zinc-blende ZnO was studied in DFT-PBE, where its volume equals 12.3 Å³ per atom. As measured, ZnO (P63mc) has a volume of 11.80 Å³/atom (diffraction).

β-lead dioxide [P4₂/mnm, No. 136] was studied in MACE-MPA-0 (machine-learned potential), where its volume equals 14.9 Å³ per atom. As measured, it has a volume of 13.87 Å³/atom (diffraction).

Within Stillinger-Weber (force field), Zn2SeTe [P-4m2] (-2.4% biaxial strain in the (001) plane) is found to have a volume of 25.1 Å³ per atom.

Within PET-OMat-S (machine-learned potential), rorisite (CaFCl) [P4/nmm, No. 129] is found to have a volume of 17.7 Å³ per atom. Experiment gives it a volume of 17.23 Å³/atom (diffraction).

Within SevenNet-l3i5 (machine-learned potential), C15 TaV2 [Fd-3m] (at 6 GPa) is found to have a volume of 14.7 Å³ per atom. Experimentally, TaV2 (Fd-3m) at ambient pressure has a volume of 15.29 Å³/atom (diffraction).

alpha-MoB2 [P6/mmm] was studied in DFT-r2SCAN, where its volume equals 8.7 Å³ per atom. In experiments on it, the volume is 8.27 Å³/atom (diffraction).

ordered Cd₀.₅Zn₀.₅S [P4̄m2, No. 115] was studied in DFT-PBE, where its volume equals 23.0 Å³ per atom.

gallium antimonide (under biaxial strain of +2% in the (001) plane) was studied in PET-MAD-S 1.6 (machine-learned potential), where its volume equals 29.5 Å³ per atom.

Within DFT-PBE, YCu [Pm-3m] is found to have a volume of 21.1 Å³ per atom.

WTa₂N₃ [P6̄, No. 174] was studied in DFT-r2SCAN, where its volume equals 11.2 Å³ per atom.

NiW₃ [Pm3̄m, No. 221] was studied in revPBE, where its volume equals 15.1 Å³ per atom.

ordered Sn₀.₂₅Si₀.₇₅ [Fmm2, No. 42] (under biaxial strain of -0.5% in the (001) plane) was studied in optB88-vdW, where its volume equals 25.0 Å³ per atom.

Within DFT (LDA), CdBeSeTe [P3m1] is found to have a volume of 24.1 Å³ per atom.

RhO2 [P42/mnm] (-1.5% biaxial strain in the (110) plane) was studied in DFT-PBEsol, where its volume equals 10.0 Å³ per atom.

Within SevenNet-0 (machine-learned potential), Zr2HfCN2 [P-3m1] is found to have a volume of 12.4 Å³ per atom.

O3-TiNaO₂ was studied in DFT-PBEsol, where its volume equals 10.4 Å³ per atom.

antifluorite sodium telluride (uniaxially strained by +1.6% along [110]) was studied in DFT-PBE, where its volume equals 33.6 Å³ per atom. When unstrained Na2Te (Fm-3m) is measured, the volume is 32.42 Å³/atom (diffraction).

Within DFT-PBEsol, Nb₂Ti [P3̄m1, No. 164] is found to have a volume of 17.1 Å³ per atom.

Within DFT-r2SCAN, vanadium monoselenide [P6₃/mmc, No. 194] (remark: not the ground state; doubtful) is found to have a volume of 19.3 Å³ per atom. Experiment gives VSe (P63/mmc) a volume of 16.59 Å³/atom (diffraction).

zinc-blende mercury telluride (under an applied pressure of 2 GPa) was studied in DFT (LDA), where its volume equals 32.0 Å³ per atom. As measured, HgTe (F-43m) at ambient pressure has a volume of 33.70 Å³/atom (diffraction).

antifluorite sodium selenide [Fm3̄m, No. 225] (under biaxial strain of +1% in the (111) plane) was studied in RPBE, where its volume equals 28.9 Å³ per atom. As measured, unstrained Na2Se (Fm-3m) has a volume of 26.31 Å³/atom (diffraction).

Within Stillinger-Weber (force field), ordered ZnS₀.₅Te₀.₅ [P3m1, No. 156] (under biaxial strain of -3% in the (0001) plane) is found to have a volume of 23.6 Å³ per atom.

Within DFT-PBEsol, Pb₂NH [R3̄m, No. 166] is found to have a volume of 16.8 Å³ per atom.

RuO2 [P42/mnm] (+0.5% uniaxial strain along [001]) was studied in SevenNet-l3i5 (machine-learned potential), where its volume equals 10.8 Å³ per atom. In the lab, unstrained RuO2 (P42/mnm) shows a volume of 10.45 Å³/atom (diffraction).

rock-salt HfN [Fm-3m] (+2% uniaxial strain along [001]) was studied in DFT-r2SCAN, where its volume equals 11.7 Å³ per atom. In experiments on unstrained HfN (Fm-3m), the volume is 11.53 Å³/atom (diffraction).

Within DFT-r2SCAN, tetragonal silicon disulfide (under biaxial strain of -4.5% in the (001) plane) is found to have a volume of 21.3 Å³ per atom. Measurements on unstrained SiS2 (I-42d) find a volume of 21.34 Å³/atom (diffraction).

Within GFN1-xTB (tight binding), Al2AsP [P-4m2] (4 + 4 superlattice) is found to have a volume of 21.5 Å³ per atom.

Within PET-OMat-S (machine-learned potential), rock-salt strontium telluride [Fm3̄m, No. 225] (under biaxial strain of +2.4% in the (111) plane) is found to have a volume of 39.0 Å³ per atom.

BAlP₂ [P4̄m2, No. 115] was studied in DFT (LDA), where its volume equals 15.4 Å³ per atom.

Within PET-OMAD-S (machine-learned potential), Al₂CuCo [Fm3̄m, No. 225] is found to have a volume of 12.0 Å³ per atom.

Within rSCAN, ZnNaAs [P4/nmm, No. 129] is found to have a volume of 20.1 Å³ per atom.

HfZrCN [P3m1] was studied in DFT-r2SCAN, where its volume equals 12.3 Å³ per atom.